Calculated properties

Formula; Space group; Case; Theory; Remark; Calculated E_g [eV]; experiment
Pb₂Se₃; R3̄m; -; HSE06; -; 0.00; -
C₁₆H₁₀ZnN₄O₂; P1̄; under an applied pressure of 6 GPa; rVV10; -; 2.04; -
Pd₇Pb; Fm3̄m; under an applied pressure of 8 GPa; HSE06; -; 0.00; -
C14H8S2; P21/c; on the lattice of C14H8Se2; HSE06+D3(BJ); -; 3.48; unstrained C14H8S2 (P21/c): optical gap 3.25 eV (powder, absorption edge in diffuse reflectance)
Co₃Pd₂Ge₃; P3m1; -; AM05; -; 0.00; -
CuPd₃Au₂Sn₈; Pm; -; HSE06; -; 0.00; -
GaBN2; P-6m2; at 4 GPa; PBEsol+D3+SOC; -; 1.08; -
CrPt₂; Immm; lattice parameters set to NbPt₂ values; PBEsol; -; 0.00; -
copper germanium telluride; Cm; ordered, space group Cm; r2SCAN; -; 0.00; -
Nb₄WCr₃N₄; Amm2; +1% [100] uniaxial strain; HSE06; -; 0.00; -
VSi2; Fm-3m; -; MGGAC; -; 0.00; VSi2 (P6222): band gap 0 eV (a metal, no gap)
K₂HfClBr₅; I4mm; -; HSE06; -; 4.37; -
In₂HfBr₂I₄; C2/m; biaxial ε_∥ = +1.5%, (100) plane; WC; -; 1.98; -
Ni₅Al₃; P3m1; -; HISS; doubtful: the cell isn't fully relaxed; 0.00; -
CsHg₂TlTe₄; I222; -; r²SCAN+D3(BJ); -; 1.26; -
MgV₂O₂F₈; C2/m; biaxial ε_∥ = +2%, (001) plane; r²SCAN+D3(BJ); -; 3.66; -
carbon diselenide; Cmce; -; evGW0@PBEsol; -; 4.73; -
CdBeSeTe; R3m; -; GW (G0W0@HSE06); -; 1.64; -
CBrN; P4/nmm; -; HSE06+D3; -; 6.55; -
HfPd₄Al₃; R3̄m; -; SCAN; -; 0.00; -
Hf₂IrRhCo₂Ga₂; P4̄m2; -; r2SCAN; -; 0.00; -
InAl₃STe₅; Cm; under an applied pressure of 4.5 GPa; rVV10; -; 0.41; -
Fe₂Pt; P3̄m1; -; PBEsol; -; 0.00; -
PdCu; R3̄m; under an applied pressure of 9 GPa; PBEsol; -; 0.00; PdCu (Pm-3m) at ambient pressure: band gap 0 eV (metallic, no gap)